DFT results

AgGaTeS in I2$_1$2$_1$2$_1$ was studied in DFT-HSE06, where its ΔE$_f$ equals -0.49 eV per atom.
Within DSH, plumbous oxide in P2$_1$3 (in the SnO lattice) is found to have a calculated E$_g$^dir of 3.303 eV. Measurements on unstrained PbO (P4/nmm) find a smallest direct gap of 2.84 eV (300 K, optical absorption).
Within PET-OMAD-S (machine-learned potential), Ti2CN4 in P-3m1 is found to have a ΔE$_f$ of -0.97 eV per atom.
Bi2S2Se in R-3m was studied in DFT (LDA) (remark: doubtful), where its direction-averaged hole mass m$_h$ (harmonic mean) equals 0.600 mₑ.
OsRuFe$_2$P$_8$ in C2/m (uniaxial strain ε = +1% along [001]) was studied in DFT-HSE06, where its volume equals 13.5 Å³/atom.
Cu2AlSi in Fm-3m was studied in DFT-r2SCAN, where its softest optical mode frequency at q = 0 (negative if unstable) equals 85.33 cm^-1.
V$_4$SiSe$_8$ in F$\bar{4}$3m was studied in DFT-PBEsol, where its a-axis lattice constant equals 9.965 Å, its ρ equals 5.798 g/cm^3 and its nearest-neighbor distance averaged over all atoms equals 2.371 Å.
Within SCAN+rVV10, Ag2BaSrSb2 in P-4m2 is found to have an average electron effective mass of 0.08 mₑ.
Within r2SCAN+D3(BJ), Fr$_4$CuBr$_3$ in Cmmm is found to have a ΔE$_f$ of -1.39 eV per atom.
Within PBEsol+D3, K2NaInF6 in Fm-3m is found to have a ΔE$_f$ of -3.02 eV per atom.
MnNi$_2$SnN in P4/mmm was studied in WC (remark: doubtful: it includes the strain energy of another functional's geometry), where its excess enthalpy over a mechanical mixture of Pm$\bar{3}$m Mn$_3$SnN and Pm$\bar{3}$m Ni$_3$SnN equals -90.24 meV per atom.
Within DFT-HSE06, Pb$_2$CGe in P3m1 is found to have a volume of 24.6 Å³/atom.
diyttrium triselenide in R$\bar{3}$m was studied in DFT (LDA), where its calculated E$_g$^dir equals 1.978 eV.
In2Al5N4As3 in Cm (on the lattice of In2Ga5N4As3) was studied in DFT-HSE06, where its average DOS within approximately ±0.4 eV of the Fermi level equals 0.043 states/eV per atom.
Within DFT-r2SCAN, CdZn$_3$S$_3$Se in R3m is found to have a softest optical mode frequency at q = 0 (negative if unstable) of 41.61 cm^-1.
Within r2SCAN+rVV10, SnTiS2Se2 in P3m1 (at 8 GPa) (remark: without LO-TO splitting) is found to have a highest Γ-point phonon frequency of 379 cm^-1.
Pb$_4$CdHgS$_4$Se$_2$ in P1 was studied in WC (remark: doubtful: it includes the strain energy of another functional's geometry), where its ΔE$_f$ equals -0.43 eV per atom.
In$_2$Al$_5$P$_3$As$_4$ in R3m was studied in GFN1-xTB (tight binding), where its volume equals 22.8 Å³/atom.
Within SOGGA, LaPdGa3 in I4mm is found to have a softest optical mode frequency at q = 0 (negative if unstable) of 74.54 cm^-1.
Zn2InAl2 in I4/mmm was studied in HISS, where its calculated band gap equals 0.00 eV.
MoMn$_2$O$_6$ in P$\bar{3}$1m was studied in DFT-HSE06, where its largest atomic spin magnetic moment equals 2.902 μB.
Within BEEF-vdW, Mg4PtZnGe2 in P-6m2 is found to have a volume of 19.2 Å³/atom.
Hf$_2$CO in P4/nmm was studied in GAM, where its volume equals 12.3 Å³/atom.
Within DFT-r2SCAN, CsCl-type potassium hydride ((001) in-plane biaxial strain of +2.4%) is found to have a calculated E$_g$^dir of 4.146 eV.
CdLuAsS in R3m was studied in PET-MAD-S 1.6 (machine-learned potential), where its volume equals 28.2 Å³/atom.
Within r2SCAN+D3(BJ), YGa3N4 in I-42m (on the lattice of InGa3N4) is found to have a softest optical mode frequency at q = 0 (negative if unstable) of 171.0 cm^-1, an orientationally averaged electronic relative permittivity ε$_r$,∞ of 5.910, a long-wavelength index of refraction (isotropic average) of 2.431 and a birefringence (n$_e$ − n$_o$) of 0.011.
NaZr$_2$AsTe$_2$ in R$\bar{3}$m was studied in DFT-PBEsol, where its ΔE$_f$ equals -1.08 eV per atom.
Within DFT-r2SCAN, CaMgAu2Zn in F222 is found to have an a-axis lattice constant of 5.800 Å, a b of 5.806 Å, a lattice parameter c of 12.39 Å, a ρ of 8.338 g/cm^3, a nearest-neighbor distance averaged over all atoms of 2.785 Å and an average distance d$_{avg}$ from Au to the 5 nearest atoms of 2.693 Å.
Rb$_2$HOBr in P2$_1$/m (uniaxial strain ε = +1% along [001]) was studied in DSH, where its calculated band gap equals 7.53 eV.
Within DFT-r2SCAN, LuAsS$_2$ in Cm is found to have a calculated band gap of 1.40 eV.
Within PET-OMAD-S (machine-learned potential), RuPt2Au in P4/mmm is found to have a volume of 15.0 Å³/atom.
BaIn$_2$ in Imma (ε$_{biax}$ = +1.5% in the (001) plane, all other strains zero) was studied in DFT-r2SCAN (remark: without LO-TO splitting), where its highest Γ-point phonon frequency equals 132 cm^-1.